Crystal  Space group  Theory  Remark  Result  experimental value
LuAlB4  Cmmm  PBEsol, at 300 K with vibrations  -  PBEsol volume at 300 K including vibrational effects 9.75 A^3/atom  volume 9.88 Å³/atom (298 K, diffraction)
ε-TiH2  I4/mmm  PBEsol  -  net magnetization 0.0 μB per atom  -
YCaNaSe<sub>3</sub>  Imm2  r2SCAN+rVV10  -  electron density-of-states effective mass 0.57 m_e; lightest principal electron mass 0.27 m_e; maximum directional electron effective mass 1.66 m_e; energy separation to the next conduction band at the CBM 1.46 eV; hole density-of-states effective mass 0.72 m_e; hole effective mass in the lightest direction 0.38 m_e  -
ZnGa5Se6  P-3m1  r2SCAN+D4  -  mean in-plane effective mass of electrons m<sub>e</sub>* 0.14 m_e  -
InBO2  P63/m  r2SCAN with independent particles and HSE06's gap, where absorption reaches 1 per μm  by direct transitions alone, 0.15 eV above the indirect gap  E(α = 1 μm⁻¹) 2.47 eV  -
AgK<sub>3</sub>Br<sub>4</sub>  R3m  r2SCAN+rVV10  -  mean atomic volume 34 A^3/atom  -
NbNaO<sub>2</sub>  P6<sub>3</sub>/mmc  HSE06  -  ion-clamped dielectric constant 7.59; min. optical phonon freq. (Γ point) 77 1/cm; highest Γ-point phonon frequency including LO–TO splitting 721 1/cm  -
CaKAs  P4/nmm  r2SCAN+rVV10  -  mean atomic volume 33 A^3/atom  -
RhRuTi<sub>2</sub>  Fm-3m  r²SCAN  -  mass density 8.56 g cm⁻³; E<sub>coh</sub> per atom 6.07 eV per atom; N(E<sub>F</sub>) 0.834 per eV per atom  -
Cu<sub>8</sub>BaAs<sub>4</sub>  I4/m  r2SCAN+rVV10  -  calculated VBM–CBM gap 0.0 eV  -
lead chromate  I4<sub>1</sub>/amd  HSE06  -  calculated VBM–CBM gap 2.7 eV  PbCrO4 (monazite, monoclinic P21/n, P21/c): band gap 2.3 eV (optical absorption)
SnGaZnP<sub>3</sub>  Cm  a calculation of effective masses (r2SCAN on HSE06's structure, without spin-orbit coupling)  -  ⟨m<sub>h</sub>*⟩ 0.36 m_e; electron density-of-states effective mass 0.45 m_e; lightest principal electron mass 0.15 m_e; maximum directional electron effective mass 0.50 m_e; energy separation to the next conduction band at the CBM 0.37 eV; hole density-of-states effective mass 0.68 m_e  -